Calculated properties

wurtzite-stannite Cu2ZnGeS4 [Pmn21] by CAM-B3LYP → calculated maximum gap around the Fermi energy 4.520 eV, calculated energy separation between the highest filled and lowest empty states 4.520 eV [experimental value: band gap 2.07 eV (10 K, polarized absorption)]